First-principles data

Crystal; Symmetry; Case; lab value; Theory; Atomic volume [Å³/atom]
C18H18Br2N2O2; P-1; -; volume = 10.70 Å³/atom (296 K, diffraction); r2SCAN+D3(BJ)-ATM; 10
BaHg2BiSb; P21/m; -; -; DFT (PBEsol); 31
PdCo3SiGe3; Cm; -2.4% (100) biaxial strain; -; r2SCAN+rVV10; 13
CsCl-type CoSi; Pm-3m; spins alternating (110) planes; -; rVV10; 11
double perovskite Ba2MnReO6; -; -; -; PBE+U; 14
wurtzite AlSb; -; -; AlSb (F-43m): volume = 28.86 Å³/atom (diffraction); PET-OMat-S (machine-learned potential); 30
AgAlSe2; P-4m2; -3% (001) biaxial strain; unstrained AgAlSe2 (I-42d): volume = 23.83 Å³/atom (diffraction); DFT (r2SCAN); 24
Y2ScZn6Al6; Fmmm; -; -; DFT (r2SCAN); 18
Lu; P63/mmc; -0.75% uniaxial deformation along [11-20]; unstrained Lu (P63/mmc): volume = 29.69 Å³/atom (diffraction); SevenNet-l3i5 (machine-learned potential); 29
CoPd7Pt; Imm2; spin polarisation off; -; DFT (PBEsol); 14
Cu6Pb; R-3m; -; -; DFT (r2SCAN); 14
CuGa4AlTe8; P-42m; +1.5% uniaxial strain along [001]; -; hybrid DFT (HSE06); 31
Ba2Ag2ZnO2Te2; I4/mmm; -; -; hybrid DFT (HSE06); 22
WMo2O8; P-3m1; +1% (001) biaxial strain; -; r2SCAN+rVV10; 15
Hf3Zr3RhSb2; P-62m; -; -; DFT (PBEsol); 21
Br; I4/mmm; -; Br (Cmce): volume = 32.57 Å³/atom (123 K, diffraction); HSE06+D3(BJ); 27
Ti3GaC; Pm-3m; -1.5% (001) biaxial strain; -; DFT (r2SCAN); 14
SiO2; C2/m; -; SiO2 (P3121): volume = 12.58 Å³/atom (diffraction); DFT (PBEsol); 8
La2AgSi; Fm-3m; -; -; DFT (PBEsol); 25
chalcopyrite CdGeAs2; -; -2.4% (100) biaxial strain; -; PET-OMat-S (machine-learned potential); 26
SrMg3PbN4; P1; ordered, space group Cm, 46% unlike pairs; -; hybrid DFT (HSE06); 15
alpha-WCl6; -; at 4.5 GPa; WCl6 (R-3) at ambient pressure: volume = 25.50 Å³/atom (diffraction); HSE06+D3; 22
Sn2Si5C4Ge3; R3m; at 1.5 GPa; -; rev-vdW-DF2; 16
Y3Zn4Al2; C2/m; -; -; HISS; 21
WTi2IrO8; Cmm2; -1.5% uniaxial deformation along [001]; -; DFT (r2SCAN); 11
C8H26Al2N4; P-1; at 4.5 GPa; -; r2SCAN+D3(BJ); 7
SnHg5SeTe5; Pm; -; -; PET-OMat-S (machine-learned potential); 31
HfCo2NiSi5; P3m1; -1.6% uniaxial deformation along [0001]; -; DFT (PBEsol); 14
C6H6INO; P21; at 0.5 GPa; -; HSE06+D3; 11
MoCr2C; Cmcm; +0.75% uniaxial deformation along [100]; -; PET-OMat-S (machine-learned potential); 11
BeHg3S4; P-43m; -; -; MACE-MPA-0 (machine-learned potential); 23
In5GaSb5As; P3m1; -; -; vdW-DF-cx; 33